- KLuTe2 [R-3m]: HSE12s theoretical minimum direct energy gap 3.176 eV
- LaBiAl2O6 [Imm2]: optB88-vdW average volume per atom 11 Å3/atom
- YSeI [Pmmn], keeping the YSI lattice: rVV10 (remark: without LO-TO splitting) highest Γ-point phonon frequency 255 cm-1
- InGa2Al2N5 [Cm]: DFT (PBEsol) lowest zone-center optical phonon frequency (negative if imaginary) 106.7 cm-1, mean electronic dielectric constant ε_∞ 5.781, isotropically averaged refractive index n(λ → ∞) 2.404
- KAs4O6I [P6/mmm]: DFT (PBEsol) elastic tensor component C33 28.28 GPa, elastic tensor component C44 2.85 GPa, ν_H 0.309
- FeSn4 [I4/mmm]: DFT (PBEsol) incompressibility 77 GPa
- h-yttrium indate: hybrid DFT (HSE06) theoretical band gap 3.6 eV [experiment: band gap 3.8 eV (powder, diffuse reflectance edge)]
- HgCd3S3Se [R3m]: B3LYP theoretical band gap 1.3 eV
- Cs2AlH5 [P4/mmm]: DFT (PBEsol) (remark: without LO-TO splitting) highest Γ-point phonon frequency 1468 cm-1
- ordered Sr2Sn0.5Ge0.5O4 [C2/m]: hybrid DFT (HSE06) effective mass of electrons 0.38 m_e
- Ba2ZrSnN4 [I-4]: optB88-vdW average volume per atom 20 Å3/atom
- Ti2VAu [P4_2/mmc]: HISS average volume per atom 15 Å3/atom
- ordered Zn0.25Hg0.75S [Amm2]: PET-MAD-S 1.6 (machine-learned potential) (remark: without LO-TO splitting) highest Γ-point phonon frequency 299 cm-1
- ordered Hf0.5Zr0.5Mn2 [F-43m], uniaxial strain ∥ [110]: +1%: hybrid DFT (HSE06) (remark: doubtful) strain energy 0.985 meV atom⁻¹, uniaxial stress (tension positive) 1.684 GPa
- TaZr2Si3C6 [P3m1]: DFT (PBEsol) (remark: doubtful: the average over energy may be far from the value at the Fermi level itself, and can even change the other way) electronic DOS in a window of about ±0.4 eV centered on the Fermi energy 0.243 states/eV per atom
- Pd2Tl3 [P-3m1]: DFT (PBEsol) electronic DOS in a window of about ±0.2 eV centered on the Fermi energy 0.286 states/eV per atom, isotropic shear modulus μ (Hill approximation) 24.33 GPa, E_Hill 66.50 GPa, elastic tensor component C11 105.5 GPa, elastic tensor component C12 67.30 GPa, elastic tensor component C13 63.84 GPa